Simulation summary

1. ZrBr2Cl2 (Cmmm): HSE06+D3 energy of formation -1.71 eV/atom
2. CsTa2HO5 (I41md): r2SCAN meta-GGA calculated band gap 3.81 eV
3. Pb$_2$CaF$_6$ (Immm): DFT (PBEsol) net moment 0.00 μB/atom
4. Ga$_2$MgS$_4$ (I-42m): r²SCAN+rVV10 density 3.21 g/cm³, energy above competing phases 28 meV/atom, cohesive energy 3.94 eV/atom
5. Zn$_{12}$Sc (I4/mmm): r²SCAN+rVV10 density 7.32 g/cm³, energy above competing phases -9 meV/atom, cohesive energy 2.04 eV/atom, states at Fermi level 0.18 per eV per atom
6. Ce$_3$BC$_3$ (P4/mmm): r2SCAN meta-GGA density 6.99 g/cm³, energy above competing phases 17 meV/atom, cohesive energy 6.29 eV/atom, states at Fermi level 0.64 per eV per atom
7. In$_2$PbSe$_4$ (Cccm): r²SCAN+rVV10 net moment 0.00 μB/atom
8. NbSeS2 (P-1): HSE06 hybrid DFT calculated least direct gap 0.85 eV
9. CdNO3Cl (Pna21, orthorhombic): r²SCAN+rVV10 volume 15.8 Å³/atom
10. AlBaH$_5$ (Pna2$_1$): r²SCAN, of the electrons alone, at long wavelengths refractive index 2.081, birefringence 0.026
11. AgCaLiK$_2$ (P4/nmm): r2SCAN meta-GGA energy of formation -0.07 eV/atom
12. SnAuCaLi (F-43m): phonons alone in PBEsol, at 300 K mean free path of electrons at 300 K 22.2 nm
13. nepheline (NaAlSiO4) (P63): r²SCAN+rVV10 (remark: without LO-TO splitting) top optical phonon 1186 cm-1
14. ReDyCaH$_6$ (F-43m): r2SCAN meta-GGA (remark: 4f levels left out) calculated band gap 2.42 eV
15. Be$_2$CsCl$_5$ (P31m): r²SCAN+rVV10 (remark: without LO-TO splitting) top optical phonon 701 cm-1
16. NbS$_3$-I: r²SCAN+rVV10 density-of-states mass of the electrons 1.25 mₑ, electron mass in the lightest direction 0.32 mₑ, electron mass in the heaviest direction 3.73 mₑ, electrons' distance to the next band at their edge 0.21 eV, density-of-states mass of the holes 3.64 mₑ, hole mass in the lightest direction 1.01 mₑ
17. ReNCl$_4$ (I4): r²SCAN+rVV10 density 4.20 g/cm³, energy above competing phases 108 meV/atom, cohesive energy 3.65 eV/atom
18. Na3PO4 (Pbcm): a learned potential, harmonic, on a structure that the potential relaxed and DFT didn't lowest optical phonon at Γ (negative if imaginary) by a learned potential -44 cm⁻¹, highest phonon at Γ without the LO shift by a learned potential 1094 cm⁻¹, lowest phonon among the waves that double the cell (negative if imaginary) by a learned potential -33 cm⁻¹, most imaginary phonon (negative, or 0 if there is none) by a learned potential -44 cm⁻¹, top of the phonon spectrum by a learned potential 1130 cm⁻¹
19. NaAuF2 (R-3m): r2SCAN meta-GGA static permittivity behind the polarons 5.2
20. Zr2PCl2 (P63/mmc): r²SCAN+rVV10 spin polarisation of the current, negative for the minority spin -32 %, root-mean-square Fermi velocity 3.92 10⁵ m/s, lowest plasma frequency of any direction 0.48 eV, resistivity times mean free path 27.0 10⁻¹⁶ Ω m², resistivity times mean free path, along the best axis 18.2 10⁻¹⁶ Ω m², resistivity times mean free path, along the worst axis 665.7 10⁻¹⁶ Ω m²
21. Ir$_2$PtMgO$_6$ (Cmmm): r2SCAN meta-GGA largest atomic moment 0.38 μB, magnetisation 0.17 T, size of the spin polarisation at Fermi level 82 %, lead of parallel spins over the best other order 13.5 meV per magnetic atom
22. KBH4 (P3m1): r²SCAN+rVV10 volume 11.5 Å³/atom; vs measured: KBH4 (P42/nmc): volume = 12.01 Å³/atom (diffraction)
23. Pt$_2$NiK$_2$Te$_4$ (Fmmm): r²SCAN+rVV10 net moment 0.00 μB/atom
24. Na$_2$KAs (Pmmn): HSE06 hybrid DFT calculated least direct gap 0.68 eV